hafnon (HfSiO4); mBJ; calculated Eg: 7.13 eV [experimental value: HfSiO4 (amorphous): band gap = 6.0 eV]
SnGeO4, sheet; PBE; valence band maximum below the vacuum level: 8.35 eV
Ti4PtAl7 [Pmmm, #47], neutral vacant titanium site (next to 10 Al and 2 Ti), supercell of 24 atoms; r2SCAN; density of electronic states g(E) within roughly 0.4 eV on either side of the Fermi level: 0.551 states/eV per atom
WMoS2Se2 [Cm], sheet, 1 layer; PBEsol; calculated Eg: 1.72 eV [experimental value: WMoS2Se2 (alloy, P63/mmc): optical gap = 1.74 eV (nanostructure, UV-Vis absorbance)]
BiSbTe3 [R3m, #160], two-dimensional crystal, 1 ML; PBE; calculated Eg: 0.88 eV
Bi2RuFeO6 [R3, #146], cobalt-for-iron substitution, site fraction 1/4; PBEsol (remark: not the ground state); density of electronic states g(E) within roughly 0.4 eV on either side of the Fermi level: 0.616 states/eV per atom; spin polarization P close to the Fermi level: 1.69 %; total magnetic moment per cell: 10.76 μ_B; largest atomic spin magnetic moment: 3.311 μ_B
TiTaC2 [R-3m, #166], (10-10)-oriented surface, d_slab = 5.4 Å; PBEsol; nearest-neighbor distance averaged over all atoms: 2.013 angstrom; film thickness (nucleus to nucleus): 4.211 angstrom; closest atom–atom distance: 2.001 angstrom
MgZnO2 [C2/m], neutral O vacancy (next to 3 Mg and 1 Zn), 32-atom cell, from the pure elements; MACE-MPA-0 (machine-learned potential); formation enthalpy: 5.74 eV
Li6AgZn [R-3m], neutral Li interstitial, 32-atom cell, from the pure elements; PET-OMAD-S (machine-learned potential); formation enthalpy: 0.89 eV
Au2PbP2 [Cmcm, #63], neutral gold-on-lead antisite, supercell of 30 atoms; LDA; density of electronic states g(E) within roughly 0.4 eV on either side of the Fermi level: 0.307 states/eV per atom
TaC [F-43m], (110) surface, 15.3 Å film; PBEsol; vacuum work function: 4.13 eV [experimental value: TaC (Fm-3m): work function = 3.7 eV (vacuum work function)]
RuNi2Cu2 [C2/m], (001) surface, 12.2 Å film; PBEsol; surface energy: 2.11 J/m²